Computed values

potassium nitrate-III by SevenNet-0 (machine-learned potential) => atomic volume 16.4 Å^3/atom [experiment: volume 15.92 Å³/atom (diffraction)]
ScPdNiIn (F-43m) by TPSS => atomic volume 16.3 Å^3/atom
Pt₄Mg₃In₅ (P-43m) by MS-PBEl (remark: doubtful) => density of electronic states g(E) within roughly 0.4 eV on either side of the Fermi level 0.427 states/eV per atom, mixing energy relative to PtIn₂ and PtMg₂ in the Fm-3m structure -37.87 meV atom⁻¹
MgLa2YN (P4/mmm) by PBEsol+SOC (remark: doubtful: it includes the strain energy of another functional's geometry) => formation energy per atom -0.34 eV atom⁻¹
Zn₂HfTiN₄ (P2/m) by LDA (VWN) => average electron effective mass 0.68 m_e
Sc₂Ag₃ (I4/mmm), 10 GPa by PBEsol => minimum optical phonon frequency ω_min at the Γ point (imaginary modes negative) 107.4 cm^-1
Sc₂Au₃Zn (P-3m1) by PET-OMat-S (machine-learned potential) => atomic volume 18.6 Å^3/atom
CaV₂Ga₄ (I4/mmm) by LDA => atomic volume 15.4 Å^3/atom
MgZn₅S₂Te₄ (Cm) by rMGGAC => calculated energy gap 2.50 eV
Cr3Si-type trimolybdenum silicide by PBEsol => Voigt–Reuss–Hill shear modulus 142.3 GPa, Young's modulus (Voigt–Reuss–Hill average) 363.2 GPa, c11 508.0 GPa, c12 151.8 GPa, c44 122.4 GPa, Poisson's ratio νH in the Hill approximation 0.276 [experiment: Young's modulus 294.2 GPa (293 K), C11 505 GPa (single crystal, nanoindentation), C44 130 GPa (single crystal, nanoindentation)]
Nb₂ZrC₃ (Immm) by PET-MAD-S 1.6 (machine-learned potential) => formation energy per atom -0.81 eV atom⁻¹
AgSb3 (P4/mmm) by HSE06 (remark: doubtful: it relaxed to a cell whose proportions differ from the given one's by over 8%) => calculated energy gap 0.00 eV
W₂IrRh₅ (Amm2) by LDA (remark: doubtful: it includes the strain energy of another functional's geometry) => mixing energy relative to WIr₃ and WRh₃ in the P63/mmc structure -5.896 meV atom⁻¹
calcium metaniobate (C2/m) by PET-MAD-S 1.6 (machine-learned potential) => K0 97 GPa
IrAl3 (Pm-3n) by TM => atomic volume 14.3 Å^3/atom
C11b molybdenum digermanide by HSE12 => calculated energy gap 0.00 eV [experiment: MoGe2 (phase not stated): band gap 0 eV (metallic, no gap)]
Zr₆InAl (Pm-3) by SevenNet-l3i5 (machine-learned potential) (remark: without LO-TO splitting) => ω_max(Γ) 210 cm^-1
BaTiP₂ (R-3m) by r²SCAN+SOC => density of electronic states g(E) within roughly 0.2 eV on either side of the Fermi level 0.219 states/eV per atom, mean carrier speed at the Fermi energy 4.894 10⁵ m/s
SrLaPd₄As₄ (Cmmm) by PET-OMAD-S (machine-learned potential) => atomic volume 19.2 Å^3/atom
Ti₃Co₂Cu (P4/mmm) by rVV10 => magnetic moment per atom 0.23 μB/atom
BaTaNO₂ (P4mm) by r²SCAN+D3(BJ)-ATM => static εr 33.7 [experiment: BaTaNO2 (alloy, Pm-3m): static permittivity 220 (film, low-frequency dielectric measurement)]
IrNi₇ (Fm-3m) by PET-OMat-S (machine-learned potential) => minimum optical phonon frequency ω_min at the Γ point (imaginary modes negative) 104.0 cm^-1
HfIn₃N₄ (Pm-3m) by MACE-MPA-0 (machine-learned potential) => K0 160 GPa
VFeF₆ (R-3), (0001) plane strained biaxially by -2% by r2SCAN => magnetic moment per atom 0.38 μB/atom